Simulation summary

SnCdAsP (I2_12_12_1), H_i; r2SCAN+rVV10; volume change on inserting one H atom: 17.2 Å3; change in total magnetic moment of the cell on adding one H atom: 0.00 μB
ScAuMgO3 (P2_1/m); the study of doping limits (r2SCAN, against HSE06's band edges); n-type doping limit below the conduction band minimum: 3.28 eV; E_pin(p-type) − E_VBM: -0.81 eV
Tb4TaAl12 (Im-3m), elements: metals; r2SCAN meta-GGA; minimum anti-site pair energy: 0.84 eV
Li2MgSnSe4 (P212121); HSE06 hybrid DFT; calculated band gap Eg: 2.40 eV [measured: Li2MgSnSe4 (orthorhombic diamond-like, Pmn21): band gap 2.62 eV (powder, 300 K, UV-vis-NIR diffuse reflectance)]
TiGa5Sc3ZnO15 (C2/m); r2SCAN meta-GGA; ε∞: 4.04; frequency of the softest optical mode at the Brillouin-zone center: 36 cm-1; highest optical phonon frequency for q → 0 including the nonanalytic term: 858 cm-1
Au4Ag2Pt3 (001) surface (Cm); r2SCAN+rVV10; surface energy per unit area: 1.40 J/m^2
NiLi2O3 (C2/c); r2SCAN+U; density: 4.24 g cm⁻³; formation energy with respect to competing phases: -43 meV atom⁻¹
Cu2HgSiTe3Se (Cm), neutral Cu vacancy, Cu-rich; r2SCAN+rVV10; energy of formation: -0.03 eV